Calculated properties

LDA (VWN) gives UPd₂Si₂ (space group #139) (+3.6% biaxial strain in the (001) plane, other dimensions held) a density of states within about 0.4 eV of the Fermi level of 1.698 states/eV per atom and a largest spin moment on one atom of 1.962 μB. Measurements on unstrained UPd2Si2 (I4/mmm) find an ordered moment of 1.96 μB (powder, for U, 4.2 K, neutron diffraction).
rev-vdW-DF2 gives BGa₂Sb₃As₆ (space group #156) a computed band gap of 0.00 eV.
HSE06 predicts that Ca2YRuO6 (space group C2/m) (remark: not the ground state) has a mean distance from the Y site to its 6 nearest neighbours of 2.215 Å.
LDA predicts that UHg₂ (space group #191) (+2.4% biaxial strain in the (0001) plane) has a density of states within about 0.2 eV of the Fermi level of 1.805 states/eV per atom, a mean Fermi velocity of 1.807 10⁵ m/s, a spin polarisation near the Fermi level of 59.16 % and a largest spin moment on one atom of 2.522 μB.
r2SCAN gives Mg4Sc5Ni (space group P4/mmm) (+2% uniaxial strain along [001]) a density of states within about 0.2 eV of the Fermi level of 0.853 states/eV per atom, an energy relative to the unstrained cell of 1.157 meV/atom and a uniaxial stress, positive in tension of 0.828 GPa.
HSE06 predicts that Au2CdGeS4 (space group Pmn21) has a computed band gap of 2.04 eV.
GAM gives ZrMoSi (space group #62) (-2% biaxial strain in the (100) plane) a density of states within about 0.4 eV of the Fermi level of 0.460 states/eV per atom, an energy relative to the unstrained cell of 18.09 meV/atom and a mean in-plane stress, positive in tension of -8.497 GPa.
PBEsol gives RuZr₅N₅ (space group #12) (+3% uniaxial strain along [100], other dimensions held) a density of states within about 0.4 eV of the Fermi level of 0.562 states/eV per atom and a uniaxial stress, positive in tension of 9.733 GPa.